Computed values

| Compound | Symmetry | Case | measured | Theory | Remark | Result |
|---|---|---|---|---|---|---|
| monoclinic GaAlO3 | - | +4.5% shear, axes [001] and [010] | - | LDA | - | hole mass (harmonic mean over directions) 4.059 m_e; energy relative to the unstrained cell 3.726 meV/atom; shear stress 2.730 GPa |
| La2ZnSnO6 | R-3 | - | - | MACE-MPA-0 (machine-learned potential) | - | volume 13.4 Å³/atom |
| GeSi2 | C2/m | +3% (001) biaxial strain | - | PET-MAD-S 1.6 (machine-learned potential) | - | volume 21.8 Å³/atom |
| α-CaGe2 | - | +3% (0001) biaxial strain | - | MS2 | - | density of states within about 0.2 eV of the Fermi level 0.123 states/eV per atom |
| Sc3InN4 | R-3m | - | - | GGA-PBE | - | density 5.348 g/cm³; mean distance to the nearest neighbour 2.267 Å; lattice constant a 3.236 Å; lattice constant c 31.41 Å; mean distance from the In site to its 6 nearest neighbours 2.330 Å |
| pyrochlore Lu2Mn2O7 | - | - | - | r²SCAN | - | largest spin moment on one atom 2.960 μB |
| TaV2 Laves phase | Fd-3m | -1.5% (001) biaxial strain | - | GGA-PBEsol | - | density of states within about 0.2 eV of the Fermi level 1.227 states/eV per atom; energy relative to the unstrained cell 4.646 meV/atom; mean in-plane stress, positive in tension -3.757 GPa |
| CaHfO2S | P4/mmm | - | - | SevenNet-l3i5 (machine-learned potential) | without LO-TO splitting | highest zone-center phonon frequency 487 cm-1 |
| chalcopyrite CdSnAs2 | - | - | band gap 0.26 eV | GGA-PBEsol | - | computed band gap 0.00 eV |
| Eu5AgSn3 | P63/mcm | - | - | PBE+U | - | volume 33.7 Å³/atom |
| WTiO4 | Cmmm | - | - | MACE-MPA-0 (machine-learned potential) | doubtful: it relaxed to a cell whose proportions differ from the given one's by over 8%; without LO-TO splitting | highest zone-center phonon frequency 666 cm-1 |
| W3MoO12 | Pmm2 | +2.25% biaxial strain in the (001) plane | - | GGA-PBE | - | mean in-plane stress, positive in tension 9.273 GPa |
| GaAlN2 | P3m1 | - | - | r²SCAN | - | lattice constant a 3.147 Å; lattice constant c 20.36 Å; density 4.745 g/cm³; mean distance to the nearest neighbour 1.910 Å |
| Sr2PdHgO4 | P4/mmm | - | - | SevenNet-0 (machine-learned potential) | - | formation energy -1.52 eV/atom |
| Ag9In2Sb | P2/m | - | - | MACE-MPA-0 (machine-learned potential) | - | formation energy -0.02 eV/atom |
| AgScF4 | R-3m | - | - | GGA-PBE | - | formation energy -2.88 eV/atom |
| rock-salt ZrN | - | uniaxial strain ε = -2.4% along [001] | - | rSCAN | - | density of states within about 0.2 eV of the Fermi level 0.310 states/eV per atom; mean Fermi velocity 10.63 10⁵ m/s; energy relative to the unstrained cell 12.30 meV/atom; uniaxial stress, positive in tension -13.84 GPa |
| LiBiO3 | R32 | - | - | SevenNet-l3i5 (machine-learned potential) | - | formation energy -1.20 eV/atom |
| Rb2MnTe2 | Ibam | +1.5% shear strain between [001] and [100] | - | GGA-PBEsol | - | net magnetic moment 1.00 μB/atom |
| face-centered cubic Pt | - | - | C11 346.7 GPa (cubic, single crystal), C12 250 GPa (single crystal), C44 76.5 GPa (fcc) | GFN1-xTB (tight binding) | - | elastic constant C11 196.9 GPa; elastic constant C12 189.0 GPa; elastic constant C44 -15.85 GPa |
| BaPb2Sn3O9 | P4/mmm | +3% uniaxial strain along [110] | - | GGA-PBEsol | doubtful | hole mass (harmonic mean over directions) 1.374 m_e |
| LiMnAsO4 | I-4 | +1.6% uniaxial strain along [001] | - | GGA-PBE | - | largest spin moment on one atom 4.422 μB; energy relative to the unstrained cell 0.241 meV/atom; uniaxial stress, positive in tension 0.391 GPa |
| AlB5N6 | P3m1 | -2% uniaxial strain along [1-100] | - | GGA-PBE | - | volume 6.6 Å³/atom |
| SnO | - | 2D form | - | GGA-PBE | without LO-TO splitting | highest zone-center phonon frequency 508 cm-1 |
| SnSi5C6 | Cm | -3.6% biaxial strain in the (001) plane | - | r²SCAN | - | lattice constant a 11.34 Å; lattice constant b 3.036 Å; lattice constant c 7.646 Å; density 4.332 g/cm³; mean distance to the nearest neighbour 1.870 Å; shortest distance from Sn to its first shell of neighbours 2.038 Å |
| thortveitite-type In2Si2O7 | - | uniaxial strain ε = +1.2% along [100] | - | GGA-PBEsol | - | energy relative to the unstrained cell 0.945 meV/atom; uniaxial stress, positive in tension 2.250 GPa |
| chalcopyrite MgSiP2 | - | - | electronic permittivity 7.622 (single crystal, along c, ellipsometry) | GGA-PBE | - | lowest optical phonon at the zone centre (negative if imaginary) 122.0 cm⁻¹; mean electronic relative permittivity 8.590; long-wavelength refractive index (mean over directions) 2.931 |
| FeGaO2Br2 | - | 2D form, using the FeGaO2Cl2 cell parameters | - | HSE | doubtful | electron affinity 4.74 eV |
| NbTeF2 | P4/mmm | +3.6% (001) biaxial strain, out-of-plane dimension fixed | - | GGA-PBEsol | without LO-TO splitting | highest zone-center phonon frequency 376 cm-1 |
| Ru4GeSi3 | R3 | uniaxial strain ε = +1.5% along [0001] | - | MACE-MPA-0 (machine-learned potential) | - | volume 13.7 Å³/atom |
| ZrGeSi2O8 | C2/m | - | - | r²SCAN | - | mean electron effective mass 1.10 m_e |
| BaSrTi2O6 | P4mm | - | BaSrTi2O6 (alloy, Pm-3m): band gap 3.46 eV (film, optical absorption edge) | LAK | - | computed band gap 2.45 eV |